DFT results

Hf2ZrTiO8 [Pm]
functional: DFT (PBE)
lattice constant a: 6.369 Å
lattice constant b: 3.971 Å
lattice constant c: 9.516 Å

B1 zinc selenide
functional: DFT (PBE)
lattice constant a: 5.369 Å
density: 6.197 g/cm³
mean distance to the nearest neighbour: 2.684 Å
mean distance from Zn to its 6 nearest neighbours: 2.684 Å
experimental value: ZnSe (F-43m): density = 5.27 g/cm³ (300 K)

Br11Cl4Li16S [P1]
functional: DFT (PBE)
lattice constant a: 9.413 Å
lattice constant b: 9.414 Å
lattice constant c: 9.414 Å

In3Ga2Sb2As3 [Cm]
functional: DFT (PBE)
lattice constant a: 7.598 Å
lattice constant b: 4.387 Å
lattice constant c: 18.12 Å

zirconium carbosulfide MAX phase, Hf(Zr), 1 of 16 replaced
functional: r2SCAN meta-GGA
lattice constant a: 3.425 Å
lattice constant c: 12.18 Å
mean distance from the doped site to its 3 nearest neighbours: 2.289 Å
change in volume per atom: -0.286 %

ordered Hg0.2Zn0.8Te [I-4]
functional: DFT (PBEsol)
lattice constant a: 9.721 Å
lattice constant c: 6.161 Å

ordered TiSe0.5S0.5 [Imm2]
functional: DFT (PBE)
lattice constant a: 3.346 Å
lattice constant b: 6.626 Å
lattice constant c: 5.799 Å
density: 5.341 g/cm³
mean distance to the nearest neighbour: 2.528 Å
shortest distance between two atoms: 2.524 Å

BiSb3Te6, As(Te) (site 1 of 6) in a sheet, 1 of 12 replaced
functional: DFT (PBE)
lattice constant a: 4.277 Å
lattice constant b: 7.424 Å
height between the outermost atoms: 7.552 Å
mean distance from the doped site to its 3 nearest neighbours: 2.773 Å
change in area per atom: -2.207 %

InLuNi2Y [Amm2]
functional: DFT (PBEsol)
lattice constant a: 3.582 Å
lattice constant b: 3.824 Å
lattice constant c: 13.97 Å
density: 8.610 g/cm³
mean distance to the nearest neighbour: 2.599 Å
shortest distance between two atoms: 2.388 Å

wolframite indium tantalate
functional: DFT (PBEsol)
lattice constant a: 4.841 Å
lattice constant b: 5.808 Å
lattice constant c: 5.169 Å
experimental value: a = 4.826, b = 5.775, c = 5.155 Å (wolframite, powder XRD, on the paper's own axes)

ordered Cd0.5Hg0.5S0.5Se0.5 [R3m], Te(Se), 1 of 7 replaced
functional: DFT (PBEsol)
lattice constant a: 4.256 Å
lattice constant c: 20.85 Å
mean distance from the doped site to its 4 nearest neighbours: 2.770 Å
change in volume per atom: 1.436 %

Ge3SSeTe [Cm], Li substituting for Ge (next to 3 Se and 3 Te), under -1.5% of biaxial strain in the (11-20) plane, 1 in 12
functional: DFT (PBE)
lattice constant a: 6.841 Å
lattice constant b: 3.966 Å
lattice constant c: 10.26 Å
mean distance from the doped site to its 6 nearest neighbours: 2.872 Å
change in volume per atom: -1.631 %

matlockite-type BrFPb, I(Br), 1 of 8 replaced
functional: DFT (PBEsol)
lattice constant a: 4.148 Å
lattice constant c: 7.707 Å
mean distance from the doped site to its 13 nearest neighbours: 3.484 Å
change in volume per atom: 2.345 %

In2O3 [Pbcn]
functional: r2SCAN meta-GGA
lattice constant a: 7.975 Å
lattice constant b: 5.516 Å
lattice constant c: 5.611 Å
density: 7.471 g/cm³
mean distance to the nearest neighbour: 2.142 Å
shortest distance between two atoms: 2.135 Å
experimental value: a = 7.929, b = 5.482, c = 5.59 Å (powder, on the paper's own axes); In2O3 (bcc, Ia-3): density = 7.18 g/cm³

NbWSe4 [P-6m2]
functional: PBE+D3(BJ)
lattice constant a: 3.348 Å
lattice constant c: 12.66 Å

ordered W0.25Mo0.75SeTe [Imm2]
functional: rVV10
lattice constant a: 3.474 Å
lattice constant b: 27.66 Å
lattice constant c: 6.000 Å

AuCuIn2O4 [C2/m]
functional: DFT (PBEsol)
lattice constant a: 12.08 Å
lattice constant b: 3.303 Å
lattice constant c: 5.691 Å
density: 8.201 g/cm³
mean distance to the nearest neighbour: 1.991 Å
β of the conventional cell: 98.76 °

Ag3Ga [R-3m]
functional: r2SCAN meta-GGA
lattice constant a: 5.774 Å
lattice constant c: 7.034 Å
density: 9.647 g/cm³
mean distance to the nearest neighbour: 2.877 Å
mean distance from Ga to its 12 nearest neighbours: 2.882 Å

As2CdHfO8 [I-4m2], Ge(As) (site 1 of 2), 1 of 6 replaced
functional: DFT (PBEsol)
lattice constant a: 6.880 Å
lattice constant c: 6.217 Å
mean distance from the doped site to its 4 nearest neighbours: 1.762 Å
change in volume per atom: -0.107 %

Si2TaTi [P-6m2], Ga(Si), 1 of 18 replaced
functional: r2SCAN meta-GGA
lattice constant a: 2.929 Å
lattice constant c: 8.316 Å
mean distance from the doped site to its 12 nearest neighbours: 2.809 Å
change in volume per atom: 0.425 %

SnCuO2 [P4mm]
functional: rVV10
lattice constant a: 3.865 Å
lattice constant c: 4.326 Å
density: 5.503 g/cm³
mean distance to the nearest neighbour: 2.046 Å
mean spacing of the layers: 4.326 Å

ordered InSb0.5P0.5 [P3m1]
functional: DFT (PBE)
lattice constant a: 4.439 Å
lattice constant c: 7.332 Å
density: 5.075 g/cm³
mean distance to the nearest neighbour: 2.661 Å
mean distance from Sb to its 4 nearest neighbours: 2.815 Å

Ga4Ni3 [C2/m]
functional: DFT (PBE)
lattice constant a: 11.61 Å
lattice constant b: 3.847 Å
lattice constant c: 4.832 Å
density: 7.295 g/cm³
mean distance to the nearest neighbour: 2.437 Å
β of the conventional cell: 106.3 °

AsCuMg [P4/nmm]
functional: DFT (PBEsol)
lattice constant a: 3.958 Å
lattice constant c: 6.245 Å
density: 5.525 g/cm³
mean distance to the nearest neighbour: 2.577 Å
shortest distance between two atoms: 2.532 Å
experimental value: a = 3.95, c = 6.22 Å (Cu2Sb type)